DFT results

| Formula | Space group | System | Method | Remark | Result | observed |
|---|---|---|---|---|---|---|
| intermetallic CaScZn<sub>4</sub> | Pmmm | - | r2SCAN+D3(BJ) | - | computed energy band gap 0.00 eV | - |
| Ca<sub>2</sub>InSbO<sub>6</sub> | C2/m | - | PBEsol | - | m<sub>e</sub>* 0.38 m_e | - |
| InGa5As6 | Pmm2 | - | PBEsol | without LO-TO splitting | highest Γ-point phonon frequency 265 cm-1 | - |
| BiSb<sub>3</sub>O<sub>8</sub> | C2 | - | r²SCAN | - | theoretical density 7.491 g/cm3; mean nearest-neighbour distance 2.004 Å; cell parameter a 12.07 Å; length of lattice vector b 4.887 Å; c-axis length 5.453 Å; conventional-cell β 104.5 ° | - |
| Cu3Zn2Al | Cmmm | - | r²SCAN | doubtful: two programs disagree under PBEsol | c-axis length 2.923 Å | - |
| strontium magnesium gold silicide (SrMgAuSi<sub>2</sub>) | I-4m2 | - | r²SCAN | - | ab-plane electron-phonon resistivity at 300 K 13.22 μΩ·cm; ρ<sub>c</sub> (phonon-limited, 300 K) 14.04 μΩ·cm; electron-phonon coupling constant λ 0.247; electron mean free path (EMFP) at 300 K 15.91 nm | - |
| Sr<sub>3</sub>Ga<sub>3</sub>Ge<sub>2</sub>SbO<sub>14</sub> | P321 | (0001)-plane biaxial strain: -1.5% | r²SCAN | - | out-of-plane strain normal to (0001) 1.119 % | - |
| SnHfSi<sub>2</sub>O<sub>7</sub> | C2 | - | PBEsol | - | average high-frequency dielectric constant 4.129; n<sub>avg</sub> (long-wavelength limit, mean over directions) 2.032 | - |
| TaMoIr2 | I-4m2 | on the lattice of TaFeIr2 | PBEsol | - | frequency of the lowest Γ-point optical mode (negative values denote imaginary frequencies) 142.8 cm-1 | - |
| Rb<sub>3</sub>TeH | Pm-3m | - | WC | - | computed minimum vertical band gap 2.741 eV | - |
| SnSTe | I2<sub>1</sub>2<sub>1</sub>2<sub>1</sub> | -1% [100] uniaxial strain | DD-RSH-CAM+SOC | - | computed minimum vertical band gap 2.201 eV | - |
| RuSbAs | Pmn2<sub>1</sub> | lattice fixed to that of NiSbAs | PBEsol | without LO-TO splitting | highest Γ-point phonon frequency 311 cm-1 | - |
| intermetallic V<sub>2</sub>MoFe | Fm-3m | lattice fixed to that of V<sub>2</sub>CrFe | PBEsol | without LO-TO splitting | highest Γ-point phonon frequency 306 cm-1 | - |
| WC-type molybdenum phosphide | - | - | PET-MAD-S 1.6 (machine-learned potential) | - | frequency of the lowest Γ-point optical mode (negative values denote imaginary frequencies) 340.9 cm-1 | - |
| alpha-magnesium sulfate | - | - | r²SCAN | without LO-TO splitting | highest Γ-point phonon frequency 1244 cm-1 | MgSO4 (Pnma): highest zone-centre phonon = 1256 cm⁻¹ (powder, Raman spectroscopy) |
| Tl2ThSnS4 | P2/m | - | HSE06 | - | computed minimum vertical band gap 1.817 eV | - |
| yttrium titanium bromide (YTiBr<sub>6</sub>) | R3 | - | HSE06+D3(BJ) | - | net magnetic moment μ 0.12 μB per atom | - |
| intermetallic LaHfRh<sub>2</sub> | P4/mmm | - | LDA | - | ΔH<sub>f</sub> -0.74 eV atom⁻¹ | - |
| LiGaS<sub>2</sub> (lithium thiogallate) | I-42d | - | PET-OMat-S (machine-learned potential) | - | G<sub>VRH</sub> 23.88 GPa; VRH Young's modulus 60.66 GPa; single-crystal elastic constant C11 65.18 GPa; single-crystal elastic constant C12 27.54 GPa; single-crystal elastic constant C13 36.59 GPa; single-crystal elastic constant C33 64.99 GPa | - |
| LiCa<sub>2</sub>AsO | P4/mmm | - | PBEsol | - | single-crystal elastic constant C13 30.63 GPa; single-crystal elastic constant C33 119.1 GPa; single-crystal elastic constant C44 53.86 GPa; Hill-averaged Poisson ratio 0.183; isotropic aggregate V<sub>P</sub> 6.445 km/s; v<sub>t</sub> (polycrystal) 4.013 km/s | - |
| lead tantalum oxide (PbTaO<sub>3</sub>) | Pm-3m | - | LDA | - | frequency of the lowest Γ-point optical mode (negative values denote imaginary frequencies) 54.50 cm-1 | - |
| Zr3Au2Ga | P4/mmm | - | r²SCAN | - | c-axis resistivity scaling figure of merit (ρ<sub>0λ</sub>) 34.07 10⁻¹⁶ Ω m² | - |
| gold indium sulfide (AuInS<sub>2</sub>) | R-3m | +2% [0001] uniaxial strain | PBEsol on HSE06 bands + SOC | - | directionally averaged electron mobility at 300 K 313.5 cm² V⁻¹ s⁻¹; electron mobility μ<sub>e</sub> in the loading direction at T = 300 K 505.9 cm² V⁻¹ s⁻¹; electron mobility μ<sub>e</sub> at 300 K averaged over directions normal to the stress axis 217.3 cm² V⁻¹ s⁻¹; directionally averaged hole mobility at 300 K 28.60 cm² V⁻¹ s⁻¹; hole mobility parallel to the applied stress at 300 K 41.23 cm² V⁻¹ s⁻¹; mean hole mobility transverse to the applied stress at 300 K 22.28 cm² V⁻¹ s⁻¹ | - |
| indium gallium aluminum phosphide (InGa<sub>2</sub>Al<sub>3</sub>P<sub>6</sub>) | P-4m2 | P = 0.5 GPa | PBEsol | without LO-TO splitting | highest Γ-point phonon frequency 459 cm-1 | - |